BEEF-vdW predicts that Mg1 O8 Ti4 (F-43m, No. 216) has a density of states N(E) averaged over approximately E_F ± 0.4 eV of 0.387 states/eV per atom. PBEsol gives the (11-20) face of C1 Ga1 Ti2 (R-3m, No. 166) (4.6 Å film) a density of states N(E) averaged over approximately E_F ± 0.2 eV of 0.780 states/eV per atom. PBEsol predicts that the (11-20) face of Al1 O3 Sn1 (P-31m, No. 162) (7.5 Å film) (remark: doubtful: a missing or small moment may come from starting with too little spin, or none) has a specific surface energy of 0.78 J/m2. HSE06 gives a neutral bromine-site vacancy (VBr) in Br4 Cu1 Ga1 (I-4, No. 82) (30-atom cell, from the pure elements) an energy of formation of 2.66 eV. PBEsol predicts that Ba1 Ga2 In2 Mg1 (P-3m1, No. 164) has a density of states N(E) averaged over approximately E_F ± 0.4 eV of 0.490 states/eV per atom and an energy relative to the composition-weighted average of BaMgGa4 and BaMgIn4 in their P6/mmm forms of 15.00 meV per atom. MACE-MPA-0 (machine-learned potential) predicts that CdHg2ZnS4 (P3m1) has a Voigt–Reuss–Hill shear modulus of 16.77 GPa, a VRH-averaged elastic modulus E of 45.35 GPa, an elastic constant C11 of 71.81 GPa, an elastic constant C12 of 41.52 GPa, an elastic constant C13 of 34.98 GPa and an elastic constant C33 of 94.75 GPa. PBEsol gives a neutral calcium-site vacancy (VCa) in Ca1 N4 P2 (Cc, No. 9) (28-atom cell, from the pure elements) an energy of formation of 7.46 eV. PBEsol gives monoclinic TbHO2 a net magnetic moment μ of 1.50 μB per atom. r²SCAN gives Cu8 Ni1 Pd3 Si4 (Immm, No. 71) an average distance between Pd and its 12 nearest neighbours of 2.613 Å. r2SCAN+rVV10 predicts that Ag6 Cu3 Pd3 Sn4 (Cm, No. 8) (remark: doubtful: it includes the strain energy of another functional's geometry) has an E_form of -0.09 eV atom⁻¹. MS-B86bl predicts that the (100) surface of BaMgBiH (P4/nmm) (9.4 Å film) has an EA of 2.02 eV. HSE06 gives Ge6 Nb1 Sc9 (P-6, No. 174) (close pair) (remark: doubtful: the average over energy may be far from the value at the Fermi level itself, and can even change the other way) a density of states N(E) averaged over approximately E_F ± 0.4 eV of 0.422 states/eV per atom. r²SCAN predicts that Cs2 F6 Mg1 Mn1 (P4/mmm, No. 123) has a net magnetic moment μ of 0.50 μB per atom. PET-OMAD-S (machine-learned potential) gives Au1 Ca1 La1 Zn1 (F-43m, No. 216) a lowest Γ-point phonon frequency excluding acoustic modes (imaginary reported as negative) of 65.67 cm-1. HSE06 predicts that Bi substituting for Pb (site 1 of 4) in Pb7Se2Te5 (P-1) (1 in 14) (remark: doubtful: it includes the strain energy of another functional's geometry) has a substitution energy of 1.21 eV. HSE06 gives La2Cu4As2P (C2221) (remark: doubtful: it includes the strain energy of another functional's geometry) an energy relative to the composition-weighted average of La2Cu4P3 and La2Cu4As3 in their I-4m2 forms of 14.81 meV per atom. r²SCAN gives the (10-10) face of Co2 Pd1 (P-62m, No. 189) (3.9 Å film) a workfunction of 4.71 eV. SOGGA gives a neutral Zn vacancy (site 2 of 6) in CdZn3O4 (Pm) (32-atom cell) (remark: doubtful: the moment doesn't fit the electron count, so bands are partly filled on this k-mesh) a calculated widest DOS gap near the Fermi level E_F of 0.347 eV and a calculated E_LUMO − E_HOMO of 0.000 eV. When CdZn3O4 (alloy, P63mc) is measured, the band gap is 2.46 eV (film, near-band-edge luminescence). PET-OMat-S (machine-learned potential) predicts that a lithium-for-zinc substitution (LiZn) in Nb1 Pd5 Zn1 (P4/mmm, No. 123) (1 in 4) has a substitution energy of 0.50 eV. AM05 predicts that the (110) face of La2 Sr1 (I4/mmm, No. 139) (10.6 Å film) has a specific surface energy of 0.79 J/m2. r²SCAN gives Bi1 Cs1 K1 La1 Se4 (P2/m, No. 10) a compression modulus of 35 GPa. r²SCAN gives Al2 In3 P1 Sb4 (Cm, No. 8) a shortest nearest-neighbor distance of 2.388 Å. SCAN+rVV10 gives In3GaAl2As6 (Cm) (remark: doubtful: it includes the strain energy of another functional's geometry) an E_form of -0.39 eV atom⁻¹. GAM gives neutral calcium on the strontium site (CaSr) (site 1 of 2) in Ba1 Ca1 Se4 Sr2 (P2/m, No. 10) (32-atom cell, from the pure elements) (remark: doubtful: it includes the strain energy of another functional's geometry) an energy of formation of 0.27 eV.